DFT results

LDA run on AgMnAuAsTe4 (I-4) finished: electronic DOS in a window of about ±0.2 eV centered on the Fermi energy = 0.295 states/eV per atom, spin polarization near EF = 72.60 %, max. atomic spin moment ms = 3.837 μB
PBEsol run on Zr3Ir2RhIn3 (P-62m) (remark: without LO-TO splitting) finished: highest optical phonon frequency at Γ = 221 cm^-1
HSE06 run on Zn4Se3S (P-43m) finished: calculated Eg^dir = 2.659 eV
LDA run on CeTeF (P4/nmm) finished: magnetization M = 0.32 μ_B/atom
PBEsol run on GaBN2 (P-4m2) finished: min. optical phonon freq. at Γ (imag. as negative) = 336.6 cm^-1, mean high-frequency relative permittivity = 5.481, directionally averaged long-wavelength refractive index = 2.341, birefringence Δn (ne − no) = 0.074
MACE-MPA-0 (machine-learned potential) run on EuCo4Sb3 (P4/mmm) finished: stiffness matrix element C44 = 37.64 GPa, Poisson's ratio (Voigt–Reuss–Hill average) = 0.338, polycrystalline longitudinal elastic wave velocity vl = 3.662 km/s, shear sound speed (polycrystalline) = 1.811 km/s, Debye temperature (elastic) = 227.1 K
PET-OMAD-S (machine-learned potential) run on Ca5Ag4Al (P4/mmm) (remark: without LO-TO splitting) finished: highest optical phonon frequency at Γ = 215 cm^-1
HSE06 run on NiZrO3 (R-3) finished: max. atomic spin moment ms = 1.756 μB
MACE-MPA-0 (machine-learned potential) run on Ca2Ni6Cu3Ag (Imm2), +0.75% axial strain in the [001] direction finished: volume = 14.9 Å3/atom
PBEsol run on antifluorite Mg2Ge, keeping the Mg2Si lattice finished: bulk modulus B0 = 56 GPa [experiment: unstrained Mg2Ge (Fm-3m): bulk modulus = 54.6 GPa (single crystal, from measured single-crystal elastic constants)]
PET-OMat-S (machine-learned potential) run on Ga2Al2As3Sb (P3m1) finished: min. optical phonon freq. at Γ (imag. as negative) = 38.46 cm^-1
PBEsol run on HfMoNb (P3m1) finished: bulk modulus B0 = 174 GPa
EAM (force field) run on CoPt6Fe5 (Cmmm) finished: volume = 12.8 Å3/atom
GW (G₀W₀@HSE06) run on Ti4Co3IrBi4 (P-43m) finished: E_onset (α = 10 μm⁻¹) = 2.265 eV, reflectance at 589 nm = 48.78 %, refractive index at a wavelength of 589 nm = 5.628, k at 589 nm = 0.139, refractive index at a wavelength of 193 nm = 1.686, k at 193 nm = 2.587
MACE-MPA-0+D3(BJ) (machine-learned potential) run on wurtzite-stannite Ag2HgGeS4 finished: bulk modulus B0 = 57 GPa
r²SCAN run on TiIrSi (Pnma), +1% axial strain in the [001] direction finished: cell length a = 6.249 angstrom, b lattice parameter = 3.839 angstrom, c-axis lattice parameter = 7.280 angstrom, ρ = 10.20 g/cc, average nearest-neighbour interatomic distance = 2.494 angstrom, shortest Ti nearest-neighbour distance = 2.699 angstrom